{"formula": "MnSn2", "sg": "I4/mcm", "expt.": "ordered moment 2.33 μB (for Mn, neutron diffraction)", "xc": "MS2", "density of states within about 0.4 eV of the Fermi energy [states/eV per atom]": 0.617, "spin polarization near EF [%]": -16.35, "maximum spin magnetic moment on a single atom [μ_B]": 2.881}
{"formula": "Rb2SeCl4Br2", "sg": "I4/mmm, tetragonal", "xc": "rMGGAC", "conduction-band effective mass [m_0]": 0.57}
{"formula": "Zn5CdS2Se4", "sg": "P1", "xc": "optB88-vdW", "conduction-band effective mass [m_0]": 0.11}
{"formula": "Cd2YAsO6", "sg": "R3, rhombohedral", "xc": "vdW-DF-cx", "conduction-band effective mass [m_0]": 0.27}
{"formula": "HfV3C4", "sg": "Pmm2, orthorhombic", "xc": "r2SCAN", "calculated density [g/cc]": 6.399, "mean nearest-neighbour distance [Å]": 1.961, "lattice parameter along the a axis [Å]": 3.277, "b [Å]": 6.570, "unit-cell parameter c [Å]": 4.573, "avg. NN distance at the Hf site (4 neighbors) [Å]": 2.160}
{"formula": "BaSrSi", "sg": "F-43m, cubic", "xc": "PBEsol", "G_VRH [GPa]": 12.34, "Hill-averaged Young's modulus [GPa]": 31.92, "elastic stiffness constant C11 [GPa]": 53.22, "elastic stiffness constant C12 [GPa]": 12.03, "elastic stiffness constant C44 [GPa]": 8.64, "Poisson's ratio (Voigt–Reuss–Hill average)": 0.293}
{"formula": "HgPbSe2", "sg": "P-4m2, tetragonal", "case": "under biaxial strain of +2% in the (110) plane", "xc": "mBEEF", "energy relative to the unstrained structure [meV per atom]": 1.988, "average of the two in-plane principal stresses (tension taken as positive) [GPa]": 0.475}
{"formula": "TiV3O6", "sg": "R3, rhombohedral", "xc": "PBEsol", "magnetic moment [μB per atom]": 0.34}
{"formula": "rock-salt CdS", "case": "under biaxial strain of +1% in the (001) plane", "xc": "PET-OMat-S (machine-learned potential)", "energy relative to the unstrained structure [meV per atom]": 1.445, "average of the two in-plane principal stresses (tension taken as positive) [GPa]": 1.118}
{"formula": "Y4Ru3In", "sg": "P4/mmm", "case": "on the lattice of Sc4Ru3In", "xc": "HSE12s", "computed E_gap [eV]": 0.00}
{"formula": "GeSn4C", "sg": "Cm, monoclinic", "case": "pressure: 3 GPa", "xc": "v2-sregTM", "density of states within about 0.2 eV of the Fermi energy [states/eV per atom]": 0.128}
{"formula": "CdHgZn2Te4", "sg": "P-42m", "xc": "Stillinger-Weber (force field)", "remark": "without LO-TO splitting", "highest phonon wavenumber at q = 0 (without LO–TO splitting) [1/cm]": 261}
{"formula": "TiVBr6", "sg": "P-31m, trigonal", "case": "fixed HfVBr6 cell", "xc": "revTPSS", "magnetic moment [μB per atom]": 0.00}
{"formula": "CsBrCl2", "sg": "R-3m, rhombohedral", "xc": "LDA", "conduction-band effective mass [m_0]": 0.73}
{"formula": "HfMoSi", "sg": "Ima2", "xc": "vdW-DF-C09", "density of states within about 0.2 eV of the Fermi energy [states/eV per atom]": 0.567}
{"formula": "PtRh2Zn", "sg": "Cmmm, orthorhombic", "xc": "PET-MAD-S 1.6 (machine-learned potential)", "remark": "without LO-TO splitting", "highest phonon wavenumber at q = 0 (without LO–TO splitting) [1/cm]": 246}